PET-OMat-S (machine-learned potential) predicts that Cs2PbCuBr6 (cesium lead copper bromide) (Fm-3m) has a lowest zone-centre optic mode frequency (negative when imaginary) of 22.34 1/cm.
Experimentally, unstrained SrSi2 (P4132) has a volume of 23.26 Å³/atom (diffraction). SevenNet-0 (machine-learned potential) predicts that α-SrSi2 (under biaxial strain of +1.5% in the (001) plane) has an atomic volume of 23.5 A^3/atom.
MACE-MPA-0 (machine-learned potential) predicts that NaAgSe (sodium silver selenide) (P4/nmm) (remark: without LO-TO splitting) has a highest Γ-point phonon frequency of 161 1/cm.
HSE06 gives ordered Sn0.5Ge0.5S (Cmc21) a calculated band-gap energy of 1.36 eV.
r2SCAN+rVV10 gives ordered Mg0.5Zn0.5SnO2 (P4mm) an atomic volume of 14.4 A^3/atom.
AM05 predicts that the Au-Cu-Sn compound AuCuSn8 (C222) has a formation energy of -0.07 eV/atom.
PBE predicts that Hf3ZrC3P (Pmmm) has an atomic volume of 14.0 A^3/atom.
PBE gives Sc2InN3 (scandium indium nitride) (Immm) (-2.4% strain applied along the [100] axis) a longest In–X distance (X = first-shell neighbor) of 2.328 Å and an average lateral strain of 0.526 %.
LDA predicts that ordered W0.5Mo0.5Te2 (P-3m1) (+1.6% (0001) biaxial strain, out-of-plane dimension fixed) (remark: doubtful) has an electron effective mass m* of 0.80 m0.
LDA gives AlSn (P3m1) an electronic density of states near the Fermi level (within about 0.2 eV) of 0.473 states/eV per atom.
LDA gives In4AsN3 (P-43m) (-0.75% strain applied along the [001] axis) a strain-induced change in total energy of 0.177 meV/atom and an applied uniaxial stress (σ > 0 for tension) of -0.486 GPa.
r²SCAN gives a 2D slab of PtTe2 (platinum telluride) an ionisation energy of 4.94 eV.
RPBE gives TaCrN2 (tantalum chromium nitride) (Pmm2) a formation energy of -0.56 eV/atom.
r²SCAN predicts that SnZnSi2O6 (C2/c) (under biaxial strain of +2.25% in the (100) plane) (remark: doubtful) has a directional harmonic mean hole mass ⟨1/mh*⟩⁻¹ of 5.225 m0.
PBE predicts that InAlSe3 (R3c) has a formation energy of -0.61 eV/atom.
optB88-vdW gives AuCu3-type YIn3 (remark: doubtful) a mean magnitude of the group velocity on the Fermi surface of 6.730 10⁵ m/s.
PBEsol predicts that Ba2ZrTe4 (barium zirconium telluride) (I4/mmm) (under biaxial strain of -0.8% in the (001) plane) has an atomic volume of 37.0 A^3/atom.
PBEsol+D3 gives Al3AsSb2 (P3m1) a modulus of rigidity (Hill average) of 31.38 GPa, a Young's modulus E in the Hill approximation of 80.34 GPa, an elastic constant C11 of 107.5 GPa, an elastic constant C12 of 38.96 GPa and an elastic constant C13 of 34.09 GPa.
HSE03 predicts that a 2D slab of WO2 (tungsten oxide) has a calculated smallest direct gap of 2.534 eV.
BLYP gives HfNbO4 (hafnium niobium oxide) (Pmmn) (pressure: 8 GPa) an atomic volume of 11.1 A^3/atom.
r²SCAN gives the Mo-Co compound Mo2Co (Fm-3m) (pressure: 4 GPa) an electronic density of states near the Fermi level (within about 0.2 eV) of 1.191 states/eV per atom.
PBE+D2 gives Mo3VS4Se4 (P3m1) a magnetization M of 0.07 μ_B/atom.
r2SCAN+rVV10 predicts that KLaRu2O6 (potassium lanthanum ruthenium oxide) (Amm2) (under biaxial strain of +3% in the (001) plane) has a calculated band-gap energy of 0.00 eV.
PBE gives a sheet of SnScSbTe4 a directional harmonic mean hole mass ⟨1/mh*⟩⁻¹ of 0.198 m0.